Li2VCl4 (Imma) by PBE -> highest magnetic moment on any atom 2.40 μ_B, μ_0M_s 0.00 T, energy by which FM order is favored over the best competing order -28 meV per magnetic atom
Yb3Al2O5F2 (I4/mmm) by HSE06 -> calculated E_g 2.1 eV
LaCuP (P6_3/mmc) by r2SCAN -> shear modulus 67 GPa, elastic modulus 166 GPa
potassium hexafluoropalladate(IV) (P-3m1) by r2SCAN+rVV10 -> shear modulus 20 GPa, elastic modulus 50 GPa
UIrGe (Pnma) by PBEsol -> Hubbard-I f-to-conduction-band excitation energy 2.9 eV
CsAs3O6 (P-3m1) by r2SCAN+rVV10 -> volume per atom 18 Å^3/atom
FeSi-type ruthenium monosilicide by r2SCAN+rVV10 -> volume per atom 13 Å^3/atom
MnNi3P (P4/nmm) by r2SCAN+rVV10 -> density 7.65 g cm⁻³, E_hull (compound itself excluded from the hull) 118 meV atom⁻¹, crystal binding energy relative to isolated atoms 4.71 eV atom⁻¹, DOS at the Fermi level 1.06 per eV per atom
ThPtGe (P6_3mc) by PBEsol, at 300 K with vibrations -> PBEsol volume at room temperature including vibrational effects 21.35 Å^3/atom
MnO2 (P63/m), element: Li by r2SCAN+U -> average binding energy of interstitial Li 3.37 eV atom⁻¹, average Li insertion potential vs. Li metal 3.37 V, volumetric swelling on lithium uptake 7.3 %, number of Li atoms inserted per formula unit 0.33, E_hull of the Li-filled phase (that phase excluded from the hull) 39 meV atom⁻¹
Ruddlesden-Popper strontium orthotitanate by DD-r2SCANH with spin-orbit coupling -> calculated E_g 4.3 eV [measured: optical gap = 3.46 eV (from a Tauc plot for an indirect gap, at an unstated temperature, by diffuse reflectance, on a powder)]
ordered Rb0.75K1.25Be2O3 (P1) by r2SCAN+rVV10 -> magnetization M 0.0 μB/atom